1. Pb3GeO8 (P2), (001) biaxial strain, ε = -4.5%: r2SCAN meta-GGA (remark: doubtful: the gap is so narrow that the bands may be crossed or inverted) calculated smallest direct gap 0.060 eV
2. C8H6N2O2S4 (P-1): HISS calculated smallest direct gap 2.348 eV, directionally averaged hole effective mass (harmonic mean) 0.876 mₑ
3. Co2NiIr2Al5 (P1), Cm order: HSEsol D(E) averaged from about 0.4 eV below to about 0.4 eV above EF 0.223 states/eV per atom, DOS spin polarization near EF 21.52 %, largest single-site spin moment (m_max) 1.385 Bohr magnetons
4. chalcopyrite silver indium telluride: r2SCAN meta-GGA stiffness matrix element C33 52.69 GPa, stiffness matrix element C44 19.89 GPa, Poisson's ratio (Hill) 0.347, speed of sound (longitudinal, polycrystalline) 3.222 km/s, aggregate shear-wave velocity VS 1.558 km/s, Debye temperature (elastic) 160.8 K [experiment: longitudinal speed of sound 3.159 km/s (diamond-like, ceramic, ultrasonic resonance interference), transverse speed of sound 1.516 km/s (diamond-like, ceramic, ultrasonic resonance interference), Debye temperature 155.9 K (extrapolated to 0 K)]
5. V4Cr (R-3m), -3% uniaxial strain parallel to [0001]: HSE06 hybrid DFT calculated E_gap 0.00 eV
6. LiLuO2 (I4_1/amd), +1.5% biaxial (110) strain at constant perpendicular cell length: LDA (VWN) calculated smallest direct gap 3.659 eV
7. Fe3CoPt2Ni2 (Pmmm), +1.5% uniaxial strain along [100], other dimensions held: EAM (force field) strain energy Es 1.766 meV atom⁻¹, uniaxial tensile stress (negative in compression) 3.172 GPa
8. CsErS2 (R-3m): DFT (PBEsol) volume per atom 27.8 Å^3/atom
9. Mn5Pt (C2/m): DFT (PBEsol) (remark: doubtful) speed of sound (longitudinal, polycrystalline) 5.484 km/s, aggregate shear-wave velocity VS 3.329 km/s, Debye temperature (elastic) 481.8 K
10. Ga4Al4AsPSb6 (Cm), at 3 GPa: r2SCAN meta-GGA unit-cell parameter a 28.59 Å, unit-cell edge length b 4.177 Å, c-axis lattice parameter 7.231 Å, crystal density 4.861 g/cm3, mean distance to the closest neighbouring atom 2.527 Å, shortest center-to-vertex distance in the Sb coordination polyhedron 2.587 Å
11. W2CrSe4Te2 (P3m1), (0001) biaxial strain, ε = +1.5%: DFT-LDA calculated smallest direct gap 0.599 eV
12. NaAlSiSe4 (I-4): DFT (PBEsol) static εr 8.7
13. Ta4NbGa3 (I4/mmm): LAK calculated E_gap 0.00 eV
14. calcium iridate (CaIrO3) (P6_322), under 4 GPa: HSE06 hybrid DFT D(E) averaged from about 0.2 eV below to about 0.2 eV above EF 0.370 states/eV per atom
15. Mg2MnWO6 (P2_1/c): r2SCAN meta-GGA (remark: doubtful: it includes the strain energy of another functional's geometry) ΔEf -2.54 eV atom⁻¹
16. Ge2Al2S5 (P-3m1), at the lattice parameters of Ge2Ga2S5: HSE03 (remark: doubtful: the gap is so narrow that the bands may be crossed or inverted) calculated smallest direct gap 1.011 eV